First-principles data

r²SCAN run on Cu2ZnSiS3Se (010) (Cm, #8), 11.1-Å-thick slab finished: surface energy = 0.61 J/m²
HSE06 run on La2VAsO8 (I-4m2, #119) finished: average volume per atom = 15.0 Å^3/atom
HSE06 run on SrZn2P2 (P-3m1, #164) finished: calculated smallest valence-to-conduction band gap at the same k-point = 1.766 eV; vs experimental value: smallest direct gap = 1.89 eV (powder, diffuse reflectance)
PBEsol run on CaLa2AgAu5 (Amm2) finished: heat of formation = -0.66 eV per atom
LDA run on K3NaH4 (Pm-3m, #221) finished: compression modulus = 19 GPa
r²SCAN run on In6GaAlN8 (Pm, #6), neutral nitrogen monovacancy (site 7 of 8), simulation box of 32 atoms finished: average outward breathing displacement of the defect's nearest neighbours = 0.037 Å, largest displacement magnitude among host-lattice atoms = 0.322 Å
optPBE-vdW run on Sr12Ag2MgIn (Cmmm, #65) (remark: doubtful: it includes the strain energy of another functional's geometry) finished: heat of formation = -0.14 eV per atom
PBEsol run on Ta9Mo (C2/m, #12) finished: mean density of states in a window of roughly ±0.4 eV centred on E_F = 1.194 states/eV per atom